DFT results

Crystal	Symmetry	System	Method	Volume [Å³/atom]	lab value
K-Na-Ga compound KNa3Ga6	No. 107	(001) biaxial strain, ε = +3%	LDA	24.0	-
BaS (barium sulfide)	No. 194	initial structure: wurtzite	PBE	40.3	BaS (Fm-3m): volume = 32.58 Å³/atom (diffraction)
Ti2NbVSi4 (titanium niobium vanadium silicide)	No. 47	(001) biaxial strain, ε = +3%	PBEsol	14.6	-
WMoSe4 (tungsten molybdenum selenide)	No. 164	(0001) biaxial strain, ε = +0.5%	PBE+D3(BJ)	19.9	-